Calculated properties

- hexagonal Mg3N2 (P63/mmc), -2.25% biaxial strain in the (0001) plane: SevenNet-0 (machine-learned potential) volume 12.5 Å^3/atom
- chalcopyrite CdGeP2 (I-42d), -0.5% biaxial strain in the (001) plane: PBE0 volume 22.3 Å^3/atom; vs experiment: unstrained CdGeP2 (I-42d): volume = 22.15 Å³/atom (diffraction)
- trigonal LuLi3As2 (P-3m1): optB88-vdW volume 17.1 Å^3/atom
- monoclinic CsLa2NaTe4 (P2/m): vdW-DF3-opt2 volume 39.2 Å^3/atom
- orthorhombic Al3Pt2Ir (Cmmm): optB86b-vdW volume 14.3 Å^3/atom
- Sb2Te3 (I41md): LDA volume 33.1 Å^3/atom; vs experiment: Sb2Te3 (R-3m): volume = 31.24 Å³/atom (diffraction)
- tetragonal Cu3SbTe4 (I-42m): BEEF-vdW volume 29.5 Å^3/atom
- trigonal ordered Ba0.5Ca0.5Si2 (P-3m1): r²SCAN-L volume 23.2 Å^3/atom
- tetragonal AlGa2InP4 (P-42m): vdW-DF3-opt1 volume 21.6 Å^3/atom
- monoclinic AlIn2PAs2 (Cm): PET-OMAD-S (machine-learned potential) volume 25.4 Å^3/atom
- cubic Cs6OTe2 (Fm-3m): GGA-PBEsol volume 40.9 Å^3/atom
- Na2CaSnSTe3 (Cm), +1% biaxial strain in the (100) plane: GGA-PBEsol volume 36.6 Å^3/atom
- Al4ZnGa (P4/mmm): GGA-PBEsol volume 16.0 Å^3/atom
- monoclinic WP2 (C2/m), -1.5% uniaxial strain along [100]: PET-MAD-S 1.6 (machine-learned potential) volume 14.6 Å^3/atom; vs experiment: unstrained WP2 (C2/m): volume = 14.60 Å³/atom (diffraction)
- cubic AlTe (Fm-3m), +1.5% uniaxial strain along [001]: GGA-PBEsol volume 24.5 Å^3/atom
- rhombohedral SnBaK2I6 (R3): rev-vdW-DF2 volume 48.9 Å^3/atom
- trigonal Ga2SrH2 (P-3m1): PET-OMat-S (machine-learned potential) volume 15.8 Å^3/atom; vs experiment: volume = 15.71 Å³/atom (diffraction)
- orthorhombic Al2GaN3 (Immm): PET-MAD-S 1.6 (machine-learned potential) volume 8.6 Å^3/atom
- Pb2CdSnTe4 (R3m): HSE volume 32.3 Å^3/atom
- orthorhombic TiV3C4 (Cmmm): HSE volume 9.0 Å^3/atom
- hexagonal Al4MgSr (P6/mmm): PET-MAD-S 1.6 (machine-learned potential) volume 22.4 Å^3/atom
- GaBP2 (P3m1): HSE volume 15.8 Å^3/atom
- tetragonal BiIn2Pt4Ti4Sb (I-4), +3% uniaxial strain along [110]: r²SCAN volume 20.4 Å^3/atom
- orthorhombic CdSr2Se3 (Immm): LDA volume 26.3 Å^3/atom
- triclinic MoLuO4Br (P-1), -1.6% uniaxial strain along [001]: HSE volume 17.2 Å^3/atom
- zinc-blende CoN, -1.5% uniaxial strain along [110]: r²SCAN volume 9.3 Å^3/atom
- monoclinic AlGaIn2As3P (Cm): MACE-MPA-0+D3(BJ) (machine-learned potential) volume 24.9 Å^3/atom
- trigonal Ga2Ni3Mn (P-3m1), -0.75% biaxial strain in the (0001) plane: SevenNet-0 (machine-learned potential) volume 12.1 Å^3/atom
- cubic Sn2Ni (Fm-3m): LDA volume 19.3 Å^3/atom
- AgNCO (P21/m): rev-vdW-DF2 volume 14.9 Å^3/atom; vs experiment: volume = 14.89 Å³/atom (diffraction)
- Ta6AgPd3 (Amm2): GGA-PBEsol volume 16.6 Å^3/atom
- tetragonal CuCo4Zr5 (P4/mmm): GGA-PBEsol volume 15.7 Å^3/atom